formula  space group  case  theory  remark  result  measured
Au3Ge  Fm-3m  at 15 GPa  SCAN  -  density of states within about 0.2 eV of the Fermi level 0.154 states/eV per atom; mean Fermi velocity 13.63 10⁵ m/s  -
Pt3PdGeSi3  Pm  (010) plane strained biaxially by +3%, remaining dimensions unchanged  DFT-PBEsol  -  density of states within about 0.2 eV of the Fermi level 0.271 states/eV per atom; energy relative to the unstrained cell 30.45 meV/atom; mean in-plane stress, positive in tension 9.690 GPa  -
BaSrRu2O6  Imm2  +0.5% biaxial strain in the (001) plane  DFT-PBE  -  density of states within about 0.2 eV of the Fermi level 0.383 states/eV per atom; spin polarisation near the Fermi level -43.12 %; largest spin moment on one atom 1.334 μB; energy relative to the unstrained cell 0.443 meV/atom; mean in-plane stress, positive in tension 1.352 GPa  -
TiMo  Cmmm  -  DFT-PBE  -  density of states within about 0.2 eV of the Fermi level 1.223 states/eV per atom; mean Fermi velocity 4.362 10⁵ m/s  -
Fe3Si  Fm-3m  pressurized to 5 GPa  WC  -  density of states within about 0.2 eV of the Fermi level 0.858 states/eV per atom; mean Fermi velocity 2.111 10⁵ m/s; spin polarisation near the Fermi level 10.15 %; largest spin moment on one atom 2.467 μB  Fe3Si (DO3, Fm-3m) at ambient pressure: ordered moment 2.23 μB (for Fe, D site, 8 nearest Fe neighbours, neutron diffraction)
SrMnS3  P63mc  -  DFT-PBE  doubtful  density of states within about 0.2 eV of the Fermi level 0.183 states/eV per atom; spin polarisation near the Fermi level -32.50 %  -
PtAg3  Pnnm  -  DFT-PBE  -  density of states within about 0.2 eV of the Fermi level 0.370 states/eV per atom  -
LaRu3Si2  P6/mmm  -1.6% biaxial strain in the (0001) plane  DFT-PBE  -  density of states within about 0.2 eV of the Fermi level 1.036 states/eV per atom; energy relative to the unstrained cell 6.210 meV/atom; mean in-plane stress, positive in tension -3.535 GPa  -
BiNb2SbS4  P-3m1  -0.5% biaxial strain in the (0001) plane  DFT (LDA)  -  density of states within about 0.2 eV of the Fermi level 0.252 states/eV per atom  -
PbRuO3  Pm-3m  on the lattice of BaRuO3  DFT-PBE  -  density of states within about 0.2 eV of the Fermi level 0.498 states/eV per atom; spin polarisation near the Fermi level -10.99 %; largest spin moment on one atom 1.185 μB  -
PtPdSTe  R3m  -  vdW-DF-cx  -  density of states within about 0.2 eV of the Fermi level 0.561 states/eV per atom; mean Fermi velocity 5.568 10⁵ m/s  -
BaYMn2O5  P4/mmm  -  BLYP  not the ground state  density of states within about 0.2 eV of the Fermi level 0.299 states/eV per atom; spin polarisation near the Fermi level 7.09 %; largest spin moment on one atom 3.525 μB  BaYMn2O5 (P4/nmm): ordered moment 2.91 μB (for Mn, powder neutron diffraction)
GaInAsSb  R3m  -  DFT-PBEsol  -  density of states within about 0.2 eV of the Fermi level 0.115 states/eV per atom  -
fluorite-type CoSi2  Fm-3m  -  DFT-PBE  -  density of states within about 0.2 eV of the Fermi level 0.350 states/eV per atom; mean Fermi velocity 7.377 10⁵ m/s  -
La2WS6  R-3  -  DFT-PBE  doubtful  density of states within about 0.2 eV of the Fermi level 0.142 states/eV per atom  -
Au4InSn  R3  -  PBE+D3(BJ)  -  density of states within about 0.2 eV of the Fermi level 0.291 states/eV per atom  -
CoVSe4  Cmmm  pressurized to 5 GPa  DFT-PBE  -  density of states within about 0.2 eV of the Fermi level 0.692 states/eV per atom  -
CaZn2PSb  P2/m  in the unit cell of CaZn2PAs  DFT-PBEsol  -  density of states within about 0.2 eV of the Fermi level 0.310 states/eV per atom  -
GaBNP  P3m1  -  rev-vdW-DF2  -  density of states within about 0.2 eV of the Fermi level 0.170 states/eV per atom; mean Fermi velocity 11.41 10⁵ m/s  -
Ir2Cu  I4/mcm  -  DFT (LDA)  -  density of states within about 0.2 eV of the Fermi level 1.403 states/eV per atom  -
TiCoSi  P-62m  -  DFT-PBE  -  density of states within about 0.2 eV of the Fermi level 0.730 states/eV per atom  -
RhPt2  P-3m1  +0.75% biaxial strain in the (0001) plane  DFT-PBEsol  -  density of states within about 0.2 eV of the Fermi level 1.921 states/eV per atom; mean Fermi velocity 3.510 10⁵ m/s  -
PbSrRu2O6  Fm-3m  at 6 GPa  DFT-PBE  doubtful: the run may have ended in a false, metastable or unconverged electronic or spin state  density of states within about 0.2 eV of the Fermi level 1.029 states/eV per atom; largest spin moment on one atom 0.000 μB  -
MgLi2  Fd-3m  -  DFT-PBEsol  -  density of states within about 0.2 eV of the Fermi level 0.522 states/eV per atom  -